{"compound": "BiSbSe3", "space_group": "R3m", "method": "r2SCAN0", "remark": "doubtful: the step to a band edge, which was taken from another method's bands, may not hold here", "calculated minimum vertical band gap [eV]": 0.839}
{"compound": "Sc3InN4", "space_group": "Cmmm", "method": "DFT (PBEsol)", "calculated minimum vertical band gap [eV]": 0.695}
{"compound": "Sn4S5Se3", "space_group": "R3m", "system": "biaxially strained by +1.6% in the (0001) plane, cell otherwise fixed", "method": "DFT (LDA)", "calculated minimum vertical band gap [eV]": 0.548, "observed": "unstrained SnS1.25Se0.75 (alloy, P-3m1): optical gap 1.71 eV (300 K, piezoreflectance)"}
{"compound": "Al8Se5S3", "space_group": "P3m1", "method": "PBEsol+D3(BJ)", "calculated minimum vertical band gap [eV]": 2.051}
{"compound": "Mg2HfZrO6", "space_group": "P4/mmm", "method": "DFT (PBEsol)", "calculated minimum vertical band gap [eV]": 1.063}
{"compound": "GeSiN2O", "space_group": "P21", "method": "GW (G0W0@PBE)", "calculated minimum vertical band gap [eV]": 5.730}
{"compound": "Na2H2SbCl", "space_group": "Pm", "method": "HSE06@PBE", "calculated minimum vertical band gap [eV]": 1.407}
{"compound": "Pb2Hg3SeTe4", "space_group": "Imm2", "system": "sheared by +3.6% between the [001] and [100] axes", "method": "DFT (PBE)", "calculated minimum vertical band gap [eV]": 0.653}
{"compound": "Ba2ZrPbO6", "space_group": "P4/mmm", "system": "+2.4% isotropic strain within the (001) plane", "method": "AM05", "calculated minimum vertical band gap [eV]": 0.604}
{"compound": "SnPbO2", "space_group": "Cmc21", "method": "rev-vdW-DF2", "calculated minimum vertical band gap [eV]": 1.703}
{"compound": "HgF2", "space_group": "P42/mnm", "method": "DFT (LDA)", "remark": "doubtful: it relaxed to a cell whose proportions differ from the given one's by over 8%", "calculated minimum vertical band gap [eV]": 0.530}
{"compound": "Li2PdO2", "space_group": "Immm", "system": "uniaxially strained by -1.5% along [010]", "method": "DFT (PBEsol)", "calculated minimum vertical band gap [eV]": 1.748}